Within PBE+D3, cubic indium phosphide (#216) (+2.4% uniaxial deformation along [110]) is found to have a direction-averaged hole mass m_h (harmonic mean) of 0.114 mₑ. As measured, unstrained InP (zincblende, F-43m) has a hole mass of 0.6 m_e.
Within LDA (VWN), trigonal ordered In₀.₅Ga₀.₅N (#156) ((0001)-plane biaxial strain: +2.4%) is found to have a direction-averaged hole mass m_h (harmonic mean) of 0.143 mₑ.
cubic indium(I) chloride (#225) was studied in GGA-PBEsol, where its direction-averaged hole mass m_h (harmonic mean) equals 0.271 mₑ.
Within rSCAN, tetragonal In₂AlAs₃ (#119) is found to have a direction-averaged hole mass m_h (harmonic mean) of 0.122 mₑ.
Within r²SCAN, rhombohedral NaO₃Br (#160) is found to have a direction-averaged hole mass m_h (harmonic mean) of 0.971 mₑ.
Within GLLB-SC, tetragonal perovskite lead titanate is found to have a direction-averaged hole mass m_h (harmonic mean) of 0.597 mₑ.
Within GGA-PBEsol, akimotoite (MgSiO3) (R-3) (at 9 GPa) (remark: doubtful) is found to have a direction-averaged hole mass m_h (harmonic mean) of 2.340 mₑ.
Within rSCAN, cubic perovskite cesium cadmium fluoride ((001)-plane biaxial strain: -1%) (remark: doubtful) is found to have a direction-averaged hole mass m_h (harmonic mean) of 1.004 mₑ.
zinc-blende AlP (F-43m) (at 1 GPa) was studied in r²SCAN, where its direction-averaged hole mass m_h (harmonic mean) equals 0.361 mₑ.
Within GGA-PBEsol, antifluorite lithium telluride is found to have a direction-averaged hole mass m_h (harmonic mean) of 0.450 mₑ.
Within LDA (VWN), 2H-tin disulfide (#164) ((0001)-plane biaxial strain: -1%) is found to have a direction-averaged hole mass m_h (harmonic mean) of 0.814 mₑ.
Within GGA-PBE, delafossite copper aluminum oxide (#166) (remark: doubtful) is found to have a direction-averaged hole mass m_h (harmonic mean) of 2.115 mₑ. Experiment gives it a hole mass of 0.6 m_e (delafossite 3R, single crystal, in the basal plane, 300 K, ARPES).